Computed values

Within r²SCAN, trigonal PdKCsC₂ (space group #156) (in the unit cell of RbKPdC₂) (remark: without LO-TO splitting) is found to have a highest zone-center phonon frequency of 1885 cm⁻¹.

Within GGA-PBEsol, monoclinic ZnCaP (space group #12) (+1% [010] uniaxial strain) (remark: without LO-TO splitting) is found to have a highest zone-center phonon frequency of 287 cm⁻¹.

Within r²SCAN, In2S2Se (space group I41md) (remark: without LO-TO splitting) is found to have a highest zone-center phonon frequency of 348 cm⁻¹.

monoclinic TaHfTiGe₆ (space group #3) was studied in r²SCAN (remark: without LO-TO splitting), where its highest zone-center phonon frequency equals 275 cm⁻¹.

Within PET-OMAD-S (machine-learned potential), orthorhombic SnAu₃ (space group #59) (remark: without LO-TO splitting) is found to have a highest zone-center phonon frequency of 143 cm⁻¹.

monoclinic IrN₂ (space group #14) (biaxially strained by +2.4% in the (010) plane, cell otherwise fixed) was studied in GGA-PBEsol (remark: without LO-TO splitting), where its highest zone-center phonon frequency equals 813 cm⁻¹.

Ba2Ag3In (space group Cm) was studied in PET-OMat-S (machine-learned potential) (remark: without LO-TO splitting), where its highest zone-center phonon frequency equals 117 cm⁻¹.

monoclinic AlCuTe₂ (space group #6) was studied in rev-vdW-DF2+U (remark: doubtful; without LO-TO splitting), where its highest zone-center phonon frequency equals 343 cm⁻¹.

Sr2LaAl9 (space group R-3m) was studied in GGA-PBEsol (remark: without LO-TO splitting), where its highest zone-center phonon frequency equals 356 cm⁻¹.

cubic TaMgF₆ (space group #225) was studied in r²SCAN (remark: without LO-TO splitting), where its highest zone-center phonon frequency equals 686 cm⁻¹.

Within GGA-PBEsol, tetragonal AlZn₂MgCa (space group #119) (remark: without LO-TO splitting) is found to have a highest zone-center phonon frequency of 276 cm⁻¹.

Within SevenNet-0 (machine-learned potential), hexagonal Mg₃BaS₄ (space group #194) (remark: without LO-TO splitting) is found to have a highest zone-center phonon frequency of 303 cm⁻¹.

rhombohedral HfCaN₂ (space group #166) was studied in LDA (remark: without LO-TO splitting), where its highest zone-center phonon frequency equals 639 cm⁻¹.

tetragonal AuTiSi₂ (space group #123) was studied in HSE (remark: without LO-TO splitting), where its highest zone-center phonon frequency equals 305 cm⁻¹.

ilmenite-type MgGeO3 (space group R-3) (-0.5% uniaxial strain along [0001]) was studied in r²SCAN (remark: without LO-TO splitting), where its highest zone-center phonon frequency equals 716 cm⁻¹. Experimentally, unstrained MgGeO3 (R-3) has a highest zone-centre phonon of 722 cm⁻¹ (powder, Raman and infrared spectroscopy).

Within r²SCAN, tetragonal GaIr₂Mg (space group #123) (remark: without LO-TO splitting) is found to have a highest zone-center phonon frequency of 354 cm⁻¹.

Within PET-OMat-S (machine-learned potential), monoclinic Bi₆La₃SbAs₂ (space group #12) (biaxial ε∥ = +0.5%, (010) plane) (remark: doubtful: it relaxed to a cell whose proportions differ from the given one's by over 8%; without LO-TO splitting) is found to have a highest zone-center phonon frequency of 142 cm⁻¹.

trigonal Zn₄Cd₄S₅Se₃ (space group #156) was studied in PET-MAD-S 1.6 (machine-learned potential) (remark: without LO-TO splitting), where its highest zone-center phonon frequency equals 336 cm⁻¹.

orthorhombic Zr₃MgN (space group #47) (biaxial ε∥ = -1.2%, (100) plane) was studied in r²SCAN (remark: without LO-TO splitting), where its highest zone-center phonon frequency equals 589 cm⁻¹.

D022 NbPd3 (space group I4/mmm) (+3.6% shear strain between [110] and [001]) was studied in HSE (remark: without LO-TO splitting), where its highest zone-center phonon frequency equals 214 cm⁻¹.

Within r²SCAN, monoclinic Hg₂Ge₂N₃As (space group #5) (remark: without LO-TO splitting) is found to have a highest zone-center phonon frequency of 775 cm⁻¹.

tetragonal SnZnCu₂Se₄ (space group #121) was studied in PET-OMAD-S (machine-learned potential) (remark: without LO-TO splitting), where its highest zone-center phonon frequency equals 222 cm⁻¹. In the lab, SnZnCu2Se4 (I-4) shows a highest zone-centre phonon of 236 cm⁻¹ (powder, Raman).

Within PET-OMAD-S (machine-learned potential), tetragonal Al₂GaZnIn (space group #107) (remark: without LO-TO splitting) is found to have a highest zone-center phonon frequency of 280 cm⁻¹.

Within MACE-MPA-0+D3(BJ) (machine-learned potential), epsilon-InSe (+0.5% [11-20] uniaxial strain) (remark: without LO-TO splitting) is found to have a highest zone-center phonon frequency of 222 cm⁻¹. Experimentally, unstrained InSe (P-6m2) has a highest zone-centre phonon of 226 cm⁻¹ (Raman scattering).

trigonal AlGa₃N₃As (space group #156) was studied in r²SCAN (remark: without LO-TO splitting), where its highest zone-center phonon frequency equals 649 cm⁻¹.

CaCuAl (space group P4/nmm) was studied in PET-MAD-S 1.6 (machine-learned potential) (remark: without LO-TO splitting), where its highest zone-center phonon frequency equals 293 cm⁻¹.

LaHfTaO6 (space group P42nm) was studied in GGA-PBEsol (remark: without LO-TO splitting), where its highest zone-center phonon frequency equals 804 cm⁻¹.

Within r²SCAN, tetragonal WCaO₄ (space group #88) (remark: without LO-TO splitting) is found to have a highest zone-center phonon frequency of 926 cm⁻¹. In the lab, it shows a highest zone-centre phonon of 912 cm⁻¹ (scheelite, quoted from earlier observation).

rhombohedral ZrOHI (space group #166) (in the unit cell of ThOHI) was studied in rVV10 (remark: without LO-TO splitting), where its highest zone-center phonon frequency equals 796 cm⁻¹.

Within HSE06+D3(BJ), rhombohedral Sc₂N (space group #166) (remark: without LO-TO splitting) is found to have a highest zone-center phonon frequency of 499 cm⁻¹.

monoclinic AuPt₄ (space group #12) was studied in GGA-PBEsol (remark: without LO-TO splitting), where its highest zone-center phonon frequency equals 185 cm⁻¹.

tetragonal CuSrSeF (space group #129) was studied in r²SCAN (remark: doubtful: two programs disagree under PBEsol; without LO-TO splitting), where its highest zone-center phonon frequency equals 309 cm⁻¹.